DFT results

orthorhombic CdCaBaPAs (space group Cmc2₁) by HSEsol → calculated smallest direct gap 1.516 eV
orthorhombic ordered Mg₀.₂Hg₀.₈Se₀.₂Te₀.₈ (space group Imm2), (100) facet, film thickness 6.8 Å by HSE → calculated smallest direct gap 1.440 eV
monoclinic aluminum niobate (space group P2/c), (001) facet, film thickness 9.7 Å by TASK → calculated smallest direct gap 3.768 eV
tetragonal ZrBaN₂ (space group P4/nmm), (100) facet, film thickness 10.3 Å by GLLB-SC → calculated smallest direct gap 3.144 eV [expt.: bulk ZrBaN2 (P4/nmm): smallest direct gap = 1.99 eV (298 K, diffuse reflectance)]
OII-hafnia by HISS+SOC → calculated smallest direct gap 5.790 eV [expt.: HfO2 (phase not stated): smallest direct gap = 5.9 eV]
monoclinic ReMo₃TaS₁₀ (space group Cm) by rVV10 (remark: doubtful: the gap is so narrow that the bands may be crossed or inverted) → calculated smallest direct gap 0.378 eV
monoclinic BaSiSe₃ (space group C2/m) by HSE → calculated smallest direct gap 3.305 eV
trigonal MgBa₂F₆ (space group P3̄m1), (101̄0) facet, film thickness 14.9 Å by HSE → calculated smallest direct gap 6.790 eV
SrAuP (space group P63/mmc), (11-20) surface, 8.6 Å film by LAK → calculated smallest direct gap 0.662 eV
rhombohedral Bi₆Ca₈Sr (space group R3̄) by r²SCAN → calculated smallest direct gap 0.987 eV
tetragonal SnAgBaNaSe₄ (space group I4̄) by N12-SX → calculated smallest direct gap 2.120 eV
tetragonal SnCdRb₂Te₄ (space group I4̄2m) by HISS → calculated smallest direct gap 2.218 eV, hole mass (harmonic mean over directions) 0.728 m_e